First-principles data

- SrAl2B2O7 (R32): PBEsol (remark: doubtful) hole effective mass mh* harmonically averaged over directions 4.843 mₑ
- YAlN2 (P3m1): PET-OMat-S (machine-learned potential) Hill shear modulus 44.30 GPa, Young's modulus (Voigt–Reuss–Hill average) 119.4 GPa, elastic tensor component C11 197.3 GPa, elastic tensor component C12 82.36 GPa, elastic tensor component C13 103.8 GPa, elastic tensor component C33 205.2 GPa
- Li2PtOsO6 (R-3), -3% biaxial strain in the (0001) plane: PBE lattice parameter a 4.983 Å, cell parameter along the c axis 13.74 Å, calculated density 8.348 g cm⁻³, average nearest-neighbour interatomic distance 1.893 Å, minimum distance from Os to its nearest neighbors 1.920 Å, distance from Os to its farthest first-shell neighbor 1.920 Å
- 6H-zinc(II) selenide, +3% [1-100] uniaxial strain, lateral dimensions fixed: PET-MAD-S 1.6 (machine-learned potential) ΔE vs. the undeformed cell 6.169 meV atom⁻¹, uniaxial stress (tension positive) 2.880 GPa
- KMnAsO4 (Pna21): r2SCAN max. atomic spin moment ms 4.520 μ_B
- TaNb2AsO10 (Pm), at 2.5 GPa: PBE average electron effective mass 0.94 mₑ
- spinel magnesium chromite: MACE-MPA-0 (machine-learned potential) (remark: not the ground state) cell volume per atom 11 Å^3/atom [expt.: volume = 10.33 Å³/atom (diffraction)]
- TiTa2NbC4 (P2/m), -0.8% uniaxial strain parallel to [010]: PBE cell volume per atom 11 Å^3/atom